Calculated properties

r2SCAN+rVV10 gives monoclinic BiNiO3 (bismuth nickel oxide) (P21/c) a volume of 11.1 Å³ per atom. r2SCAN+rVV10 gives SrHgHf2O6 (R32) a volume of 13.2 Å³ per atom. r2SCAN+U+rVV10 predicts that trigonal Rb2NbVCl6 (P-3m1) has a volume of 25.6 Å³ per atom. DFT-r2SCAN predicts that trigonal Li3BN2 (lithium nitridoborate) (P-3m1) has a volume of 12.0 Å³ per atom. When Li3BN2 (P42/mnm) is measured, the volume is 9.45 Å³/atom (diffraction). DFT-PBE gives scheelite-type silver pertechnetate (I41/a) a volume of 14.6 Å³ per atom. Experimentally, it has a volume of 13.84 Å³/atom (100 K, diffraction). DFT-r2SCAN predicts that orthorhombic NaCoN (Cmcm) has a volume of 13.3 Å³ per atom. r2SCAN+U gives orthorhombic NaNiF4 (Immm) a volume of 12.7 Å³ per atom. optB86b-vdW gives orthorhombic HoLuSc2O6 (Amm2) a volume of 11.6 Å³ per atom. r2SCAN+U predicts that wolframite-type iron orthoniobate has a volume of 10.9 Å³ per atom. Experimentally, it has a volume of 10.82 Å³/atom (diffraction). r2SCAN+rVV10 gives hexagonal RbRa2SbBr2 (P63/mmc) a volume of 44.6 Å³ per atom. r2SCAN+rVV10 predicts that trigonal CsY2AsS2 (P-3m1) has a volume of 27.3 Å³ per atom. DFT-r2SCAN predicts that tetragonal GdAg2Hg4 (I4/mmm) has a volume of 21.6 Å³ per atom.